Simulation summary

According to optB86b-vdW, wurtzite InP [P63mc] (+1.5% shear strain between [0001] and [1-100]) has a hole effective mass (harmonic mean over directions) of 0.138 m0. Measurements on InP (P63mc) find a hole mass of 0.81 m_e (nanostructure, along c, magneto-photoluminescence up to 29 T).
At the r2SCAN level, Hf2Ga2C [R-3m] (remark: without LO-TO splitting) shows a highest-frequency Γ mode without LO–TO splitting of 617 cm^-1.
At the mBJ level, rocksaline MgWN2 shows a calculated VBM–CBM gap of 1.32 eV.
According to r2SCAN, V10NbW [P2/m] has a mean atomic volume of 13.9 Å³ per atom.
According to PBEsol, Nb4Au3 [P6/mmm] has a bulk modulus K of 201 GPa.
At the r2SCAN level, 2H-CuGaO2 shows a mean atomic volume of 11.0 Å³ per atom. When CuGaO2 (R-3m) is measured, the volume is 11.32 Å³/atom (diffraction).
According to SevenNet-l3i5 (machine-learned potential), Os2BC [P-6m2] (remark: without LO-TO splitting) has a highest-frequency Γ mode without LO–TO splitting of 651 cm^-1.
According to mBJ, orthorhombic ZnGeN2 [Pna2_1] ([001] axis strained uniaxially by +2%) has a calculated smallest direct gap of 2.808 eV. In the lab, unstrained ZnGeN2 (orthorhombic, Pna21) shows a band gap of 3.3 eV.
According to PBEsol, Cs2NiF5 [P4/mmm] (remark: doubtful) has an average electron effective mass of 6.39 m0.
At the BEEF-vdW level, MoW3Te8 [P-1] (remark: doubtful: it includes the strain energy of another functional's geometry) shows a ΔE vs. Pm order of -0.269 meV atom⁻¹.
According to PBE0, brownmillerite Sr2In2O5 [Ima2] has a calculated smallest direct gap of 3.012 eV.
At the HSE06 level, AgSnTlS3 [Cmcm] (-1.6% equibiaxial strain in (001)) shows a calculated VBM–CBM gap of 1.01 eV.
At the r2SCAN level, PdZrF6 [R-3] (at 6 GPa) shows an optical reflectivity at a wavelength of 589 nm of 4.083 %, a refractive index at 589 nm of 1.506, a 589 nm extinction coefficient of 0.015, a refractive index at 193 nm of 1.326 and a 193 nm extinction coefficient of 0.275.
According to r2SCAN, V4TiC5 [R-3m] (+1% equibiaxial strain in (0001)) has a density of states N(E) averaged over approximately E_F ± 0.2 eV of 0.390 states/eV per atom, a strain energy E_s of 3.772 meV atom⁻¹ and an average in-plane normal stress (+ tensile, − compressive) of 6.493 GPa.
According to BLYP, CoIn2 [Cmc2_1] (at 7.5 GPa) has a density of states N(E) averaged over approximately E_F ± 0.2 eV of 0.603 states/eV per atom.
At the PBEsol level, SrNiTeO6 [P312] shows an average electron effective mass of 1.98 m0.
At the r2SCAN level, NaSnSb [P6_3mc] shows a mean atomic volume of 31.8 Å³ per atom.
At the CHGNet 0.3.0 (machine-learned potential) level, TiWO4 [C2/m] shows a G_Hill of 26.31 GPa, a Young's modulus E in the Hill approximation of 73.77 GPa, a Poisson's ratio ν_H in the Hill approximation of 0.402, a polycrystalline longitudinal elastic wave velocity v_l of 5.142 km/s, a v_t (polycrystal) of 2.083 km/s and a Debye temperature Θ_D from the average sound velocity of 295.0 K.
According to PET-OMat-S (machine-learned potential), MgCd3O4 [Pmmm] has a mean atomic volume of 12.8 Å³ per atom.
At the PET-MAD-S 1.6 (machine-learned potential) level, 4H-Ge (uniaxially strained by +3% along [0001], zero transverse strain) shows a strain energy E_s of 8.053 meV atom⁻¹ and a longitudinal stress in uniaxial tension (+) or compression (−) of 3.626 GPa.
According to MVS, LaInGa [P6_3/mmc] has a density of states N(E) averaged over approximately E_F ± 0.2 eV of 0.434 states/eV per atom.
At the SevenNet-0 (machine-learned potential) level, Ti5VAg8 [Cmmm] (under biaxial strain of +2.4% in the (001) plane, other dimensions fixed) (remark: not the ground state) shows a strain energy E_s of 13.80 meV atom⁻¹ and an average in-plane normal stress (+ tensile, − compressive) of 4.970 GPa.
At the r2SCAN level, Ta5Nb5Mn2 [Pmm2] (Pmm2 order with 41% unlike pairs) shows a ρ of 12.21 g cm⁻³, a mean nearest-neighbor separation of 2.706 Å, a unit-cell parameter a of 3.220 Å, a lattice parameter b of 4.626 Å and a c of 13.51 Å.
At the r2SCAN level, CsAgAu2Se2 [P-1] shows a mean atomic volume of 32.2 Å³ per atom.
At the RPA@r2SCAN level, Ti4AlC2O [P-6m2] shows a heat of formation of -1.31 eV per atom.
According to LDA, AuBiF6 [Fm-3m] has a mean atomic volume of 19.6 Å³ per atom.
At the HSE06 level, Cd3AsCl3 [Pm] shows a calculated smallest direct gap of 1.548 eV and a hole effective mass (harmonic mean over directions) of 0.321 m0.
According to HISS, Ag2Zn2AlGaSe6 [P1] (uniaxially strained by -4.5% along [010], zero transverse strain) has an average electron effective mass of 0.16 m0.
At the PBEsol level, Cd3Mg2Te5 [R3m] (+1.6% equibiaxial strain in (0001)) shows a hole effective mass (harmonic mean over directions) of 0.292 m0, a strain energy E_s of 3.427 meV atom⁻¹ and an average in-plane normal stress (+ tensile, − compressive) of 1.066 GPa.
According to r2SCAN, BaVAs2O8 [C2/m] (at 10 GPa) has a longest O bond length in the first coordination shell of 1.919 Å and a volumetric strain of -13.36 %.
At the PBEsol level, PbHfSe3 [Amm2] (remark: doubtful: two programs disagree under PBEsol) shows a 193 nm extinction coefficient of 1.795.
According to PET-OMAD-S (machine-learned potential), K2CdSnI6 [R3] (remark: without LO-TO splitting) has a highest-frequency Γ mode without LO–TO splitting of 115 cm^-1.